Formula & Symmetry & Case & Theory & Result & experiment \\
\hline
TcReCa$_2$O$_6$ & R-3, No. 148 & - & DFT (r2SCAN) & theoretical density 6.52 g/cm^3; atomisation energy per atom 5.86 eV per atom & - \\
ZnNiZr & P-62m, No. 189 & - & DFT (PBE) & mean atomic volume 15.7 Å³ per atom & - \\
Sr2TlIn & Fm-3m & no spin & DFT (r2SCAN) & theoretical density 6.11 g/cm^3; atomisation energy per atom 2.55 eV per atom; density of states at the Fermi level 0.482 per eV per atom & - \\
GaAuTl$_2$Se$_4$ & I4/mcm, No. 140 & - & hybrid DFT (HSE06) & calculated electronic band gap 0.23 eV & - \\
K2CuO2 & Immm & - & DFT (r2SCAN) & maximum local magnetic moment 0.58 μB; volume magnetization μ$_{0M}$ 0.00 T; FM stabilisation energy against the most favourable competing order -9.8 meV per magnetic atom & - \\
NiLi$_2$Si & F-43m, No. 216 & - & DFT (r2SCAN) & formation energy per atom -0.34 eV per atom & - \\
Pd$_2$HgF$_6$ & Pmn2$_1$, No. 31 & - & DFT (r2SCAN) & formation energy per atom -1.43 eV per atom & - \\
Au$_2$CsN & Fd-3m, No. 227 & - & r²SCAN+rVV10 & theoretical density 8.77 g/cm^3; formation energy ΔE$_{cp}$ relative to the most competing phases 210 meV/atom; atomisation energy per atom 3.33 eV per atom & - \\
TiNa$_2$O$_3$ & C2/c, No. 15 & - & GW (G0W0@r²SCAN) & calculated electronic band gap 5.59 eV & - \\
CrPSe$_2$S & Fdd2, No. 43 & - & DFT (PBE) & formation energy per atom -0.35 eV per atom & - \\
PdF4 & I41md & - & DFT (r2SCAN) & total magnetic moment per atom 0.00 μB/atom & - \\
Fe$_2$OCl$_4$ & C2/m, No. 12 & - & r²SCAN+U & maximum local magnetic moment 3.57 μB; volume magnetization μ$_{0M}$ 0.00 T; FM stabilisation energy against the most favourable competing order -202.3 meV per magnetic atom & - \\
NiLi$_2$O$_3$ & C2/m, No. 12 & - & DFT (r2SCAN) & formation energy per atom -1.67 eV per atom & - \\
SnBrF & P4/nmm, No. 129 & - & r²SCAN+rVV10 & theoretical density 5.66 g/cm^3; formation energy ΔE$_{cp}$ relative to the most competing phases 37 meV/atom; atomisation energy per atom 3.56 eV per atom & - \\
NbFeCa$_2$O$_6$ & R3, No. 146 & - & PBE+U & calculated electronic band gap 2.48 eV & - \\
WLi$_2$O$_4$ & Fddd, No. 70 & - & DFT (PBE) & calculated electronic band gap 4.91 eV & WLi2O4 (R-3): optical gap = 3.5 eV (indirect-transition Tauc fit, Kubelka-Munk Tauc plot) \\
LiLuO2 & I41/amd & - & DD-RSH-CAM with spin-orbit coupling & calculated electronic band gap 7.36 eV & - \\
W$_2$ScO$_6$ & P4$_2$/mnm, No. 136 & - & DFT (r2SCAN) & theoretical density 8.30 g/cm^3; formation energy ΔE$_{cp}$ relative to the most competing phases 100 meV/atom; atomisation energy per atom 6.67 eV per atom; density of states at the Fermi level 0.34 per eV per atom & - \\
Mo$_2$Fe$_2$Ac$_3$O$_{13}$ & I4/mmm, No. 139 & - & r²SCAN+U & mean atomic volume 12.9 Å³ per atom & - \\
LaSrH$_6$ & R-3m, No. 166 & - & DFT (r2SCAN) & H s partial density of states at the Fermi level 0.081 per eV per atom of any kind & - \\
LuLa$_2$Cl$_9$ & Cmcm, No. 63 & - & hybrid DFT (HSE06) & calculated electronic band gap 5.24 eV & - \\
Fe$_3$O$_5$ & C2/c, No. 15 & - & DFT (r2SCAN) & maximum local magnetic moment 3.62 μB; volume magnetization μ$_{0M}$ 0.00 T; FM stabilisation energy against the most favourable competing order -250.9 meV per magnetic atom & - \\
TiKAs & P4/nmm, No. 129 & - & DFT (r2SCAN) & theoretical density 2.73 g/cm^3; formation energy ΔE$_{cp}$ relative to the most competing phases 87 meV/atom; atomisation energy per atom 3.51 eV per atom; density of states at the Fermi level 0.69 per eV per atom & - \\
UCo2Ge2 & I4/mmm & - & DFT (r2SCAN) & mean atomic volume 16.0 Å³ per atom & volume = 15.81 Å³/atom (diffraction) \\
ZnMg$_2$N$_2$ & P-3m1, No. 164 & - & r²SCANh & total magnetic moment per atom 0.00 μB/atom & - \\
PtMn$_2$CaO$_6$ & Cmmm, No. 65 & - & r²SCAN+U & formation energy ΔE$_{cp}$ relative to the most competing phases 22 meV/atom; density of states at the Fermi level 0.18 per eV per atom & - \\
Pt2TeI2 & I-4m2 & - & r²SCAN+D4 & theoretical density 8.40 g/cm^3; formation energy ΔE$_{cp}$ relative to the most competing phases 39 meV/atom & - \\
BaCu2Sn2 & C2/m & - & DFT (r2SCAN) & formation energy per atom -0.38 eV per atom & - \\
ordered HgBr$_{1.5}$Cl$_{0.5}$ & Pmc2$_1$, No. 26 & - & r²SCAN+rVV10 & total magnetic moment per atom 0.00 μB/atom & - \\
TiRb$_2$I$_6$ & P-3m1, No. 164 & - & hybrid DFT (HSE06) & calculated electronic band gap 1.68 eV & - \\
CsCu2F5 & C2/c & - & DFT (r2SCAN) & maximum altermagnetic spin splitting 0.24 eV; average AM spin splitting 0.049 eV; energy gain of the most stable altermagnetic configuration over the lowest non-altermagnetic one 5.7 meV per magnetic atom & - \\
SrCsF$_3$ & Pm-3m, No. 221 & - & r²SCAN0 & total magnetic moment per atom 0.00 μB/atom & - \\